According to HSE06, an isolated sheet of GaAl3N3Sb (space group P3m1) (2-layer) (remark: doubtful) has a work function of 4.69 eV.

According to r²SCAN, a Zn_Cu center in Ca4Cu (space group P-42_1c) (with 12.5% zinc) has a density of states within about 0.4 eV of the Fermi level of 0.911 states/eV per atom.

At the MACE-MPA-0 (machine-learned potential) level, a neutral Ir-on-Cu antisite in Ti2MnIr2CuGa2 (space group P-4m2) (32-atom cell, from the pure elements) shows a formation energy of -0.84 eV.

At the HSE06 level, Mg3Y2Au4 (space group P-3m1) (remark: doubtful: it includes the strain energy of another functional's geometry) shows a formation energy of -0.67 eV per atom.

According to PBEsol, LaCu2Zn4(1 0 1) surface (space group I4/mmm) (8.0 Å slab) has a density of states within about 0.2 eV of the Fermi level of 0.568 states/eV per atom.

At the PBEsol level, a neutral Nb vacancy (next to 6 Mo and 2 Nb) in Nb3WMo2 (space group Cmmm) (24-atom cell) shows a density of states within about 0.4 eV of the Fermi level of 0.797 states/eV per atom.

At the PBEsol level, a (001)-oriented slab of VSiO3 (slab thickness of about 10 Å, indexed in the ordered cell, O atoms nearest the surface replaced with Se) shows a work function of 4.49 eV.

According to HSE06, Ba3Y4O9 (space group R3) has a calculated widest gap near the Fermi level of 4.860 eV and a calculated gap between filled and empty levels of 4.860 eV. Measurements on it find a band gap of 5.59 eV (powder, diffuse reflectance).

At the sX-LDA level, Ba4Pd2TeS (space group Imma) shows a calculated band gap of 0.40 eV.

At the PBEsol level, Pt2AgB(1 0 0) surface (space group P2_1/m) (11.2 Å slab) shows a calculated band gap of 0.00 eV.

At the HSE06 level, a (001)-oriented slab of ZrNb2Mo2 (slab thickness of about 9 Å, indexed in the ordered cell, Mo atoms nearest the surface replaced with Cr) shows a calculated band gap of 0.00 eV.

At the HSE06 level, a Ga_Cd center in Ag2CdGeS4 (space group Pna2_1) (1 out of 4) shows a substitution energy of 1.20 eV.

At the mBEEF level, SrYZn2Ga2 (space group P-3m1) shows a density of states within about 0.2 eV of the Fermi level of 0.373 states/eV per atom.

At the r²SCAN level, RhPtO2 (space group R-3m) shows a lattice constant a of 3.004 Å, a lattice constant c of 18.31 Å, a density of 11.49 g/cm³, a mean distance to the nearest neighbour of 2.008 Å and a mean distance from Pt to its 2 nearest neighbours of 2.001 Å.

According to PBEsol+D3(BJ), a Si_O center in rutile tin(IV) oxide (1 out of 16) has a calculated widest gap near the Fermi level of 1.042 eV and a calculated gap between filled and empty levels of 0.000 eV. As measured, SnO2 (P42/mnm) has a band gap of 3.6 eV (n-type).

According to r²SCAN, copper(II) tantalate (space group Imm2) has a calculated widest gap near the Fermi level of 1.516 eV and a calculated gap between filled and empty levels of 1.109 eV. In experiments on CuTa2O6 (phase not stated), the band gap is 2.4 eV.

At the LDA level, HfMn2P2 (space group I4/mmm) (remark: without LO-TO splitting) shows a highest zone-center phonon frequency of 471 cm⁻¹.

According to HSE06, NaHClBr(0 1 0) surface (space group Cm) (4.4 Å slab) has an ionization potential of 7.89 eV.

According to optB88-vdW, MoSSe (space group R3m) has a hole mass (harmonic mean over directions) of 0.916 m_e.

At the PET-OMat-S (machine-learned potential) level, La4Ir2Rh (space group C2/m) (remark: without LO-TO splitting) shows a highest zone-center phonon frequency of 142 cm⁻¹.

According to r²SCAN, Ti2Ni2CuAl5(1 0 0) surface (space group P4/mbm) (8.7 Å slab) has a mean distance to the nearest neighbour of 2.434 Å, a distance between the film's outermost nuclei of 7.809 Å and a shortest distance between two atoms of 2.306 Å.

According to MS1, a neutral Vac_Ir center in BaIr4Ge6 (space group I-42m) (33-atom supercell) has a density of states within about 0.4 eV of the Fermi level of 0.310 states/eV per atom.

According to HSE06, tetragonal silver tantalate(1 0 1) surface (8.0 Å slab) has a surface energy of 0.78 J/m².

According to PET-OMat-S (machine-learned potential), ScHfAu4 (space group C2/m) has a bulk modulus of 135 GPa.

At the r²SCAN level, SrCaGa4 (space group F-43m) (remark: doubtful) shows a density of states within about 0.4 eV of the Fermi level of 0.501 states/eV per atom.

According to r²SCAN, CeCoSb2(1 0 0) surface (space group P4/nmm) (4.3 Å slab) has a largest spin moment on one atom of 0.053 μB.

At the HSE06+BSE level, barium metatitanate (space group Amm2) shows a binding energy of the lowest direct exciton of 0.390 eV and a refractive index at 589 nm with excitons of 2.450. Measurements on it find a refractive index of 2.395 (orthorhombic, at 589 nm, least principal value).

At the optPBE-vdW level, Ti4CuZn(1 1 0) surface (space group P4/mmm) (6.2 Å slab) (remark: doubtful: it includes the strain energy of another functional's geometry) shows a surface energy of 2.02 J/m².

According to r2SCAN+D3(BJ)-ATM, the (001) surface of RbNaCdO2 (space group C2/c) (9.6 Å film) has an ionization potential of 3.66 eV.

According to HSE06, a P_C center in Ti2VCN2 (space group I4mm) (1 out of 5) has a density of states within about 0.4 eV of the Fermi level of 0.370 states/eV per atom.

According to PBEsol, Co2PdNiTe6 (space group R3) has a lattice constant a of 6.750 Å and a lattice constant c of 15.80 Å.

At the SCAN+rVV10 level, wolframite-type gallium orthotantalate (remark: doubtful: it includes the strain energy of another functional's geometry) shows a formation energy of -2.74 eV per atom.